Computed values

Crystal  Symmetry  Case  measured  Theory  Electron affinity [eV]
LaAgTiO₄ (lanthanum silver titanium oxide)  #129  (100) surface, LaAgTiO₄-terminated, with LaAgTiO₄ beneath, from the bulk band edges  -  HSE06  3.14
(10-10) CBTS surface  #152  S-terminated, with CuS beneath, from the bulk band edges  BaCu2SnS4 (P3121): electron affinity = 3.28 eV (film, UPS and inverse photoemission)  r2SCAN  3.83
YOF  Pnma  (101) surface, ending in Y over F, from the bulk band edges  -  HSE06  0.08
Sc₆WO₁₂ (scandium tungsten oxide)  #148  (11-20) surface, Sc-terminated, with O, O, Sc and O beneath, from the bulk band edges  -  HSE06  1.27
(001) Zn₂TeSe surface  #122  terminated by half a layer of Zn, with TeSe beneath, from the bulk band edges  -  HSE06  3.33
HgCdSe₂ (mercury cadmium selenide)  #122  (101) surface, terminated by half a layer of Se, with Hg, Se and Cd beneath, from the bulk band edges  -  r2SCAN+rVV10  5.76
(001) orthorhombic perovskite potassium cadmium fluoride surface  -  terminated by 2 F, with F beneath, from the bulk band edges  -  r2SCAN  3.29
(0001) palladium metaarsenate surface  #162  terminated by half a layer of Pd, with 3 O beneath, from the bulk band edges  -  HSE06  3.29